Simulation summary

Formula; Symmetry; Case; observed; Method; Result
rhombohedral NaErSe₂; R3̄m, no. 166; -; -; PBEsol+SOC; magnetization M 0.7 μ_B/atom
alpha-PbO2-type tin dioxide; -; +5.4% [010]/[100] shear strain; SnO2 (Pbcn): band gap = 3.74 eV (film, optical transmission); DSH; theoretical lowest direct bandgap 4.297 eV
tetragonal LaPdGa₂Si; I4mm, no. 107; -; -; HSE06 hybrid DFT; "single-crystal elastic constant C33 147.1 GPa; single-crystal elastic constant C44 59.93 GPa; VRH Poisson's ratio 0.282; longitudinal acoustic velocity (polycrystalline average) 4.762 km s⁻¹; aggregate shear-wave velocity V_S 2.624 km s⁻¹; θ_D from elastic constants 324.0 K"
orthorhombic VPSe; Immm, no. 71; -; -; DFT (PBEsol); "longitudinal acoustic velocity (polycrystalline average) 6.610 km s⁻¹; aggregate shear-wave velocity V_S 3.954 km s⁻¹; θ_D from elastic constants 530.2 K"
monoclinic Ag₂Pb₂Se₃; C2/m, no. 12; -; -; PET-OMat-S (machine-learned potential); "G_H 11.26 GPa; Hill-averaged Young's modulus 29.32 GPa; VRH Poisson's ratio 0.302; longitudinal acoustic velocity (polycrystalline average) 2.365 km s⁻¹; aggregate shear-wave velocity V_S 1.259 km s⁻¹; θ_D from elastic constants 136.4 K"
niobium germanium carbide MAX phase; -; -; -; r²SCAN+SOC; DOS near E_F (about ±0.2 eV) 0.333 states/eV per atom
monoclinic In₃AlSbAs₃; Cm, no. 8; -; -; DFT (PBEsol); ΔE_f -0.2 eV/atom
CdHfF6; Fm-3m; -; -; DD-r²SCANH; theoretical bandgap 11.7 eV
tetragonal ordered CdS₀.₅Se₀.₅; I4̄2d, no. 122; -; -; r²SCAN+D4; ΔE_f -0.8 eV/atom
CuAu2AgIn; P3m1; -; -; TM; DOS near E_F (about ±0.2 eV) 0.303 states/eV per atom
monoclinic Ga₂SbTe₂Se₂; Cm, no. 8; -; -; HSE06 hybrid DFT; theoretical bandgap 0.0 eV
orthorhombic Mg₃SSe₂; Immm, no. 71; +2% isotropic strain within the (001) plane; -; r²SCAN+rVV10; "E_strained − E_unstrained 7.297 meV atom⁻¹; average in-plane normal stress (+ tensile, − compressive) 3.007 GPa"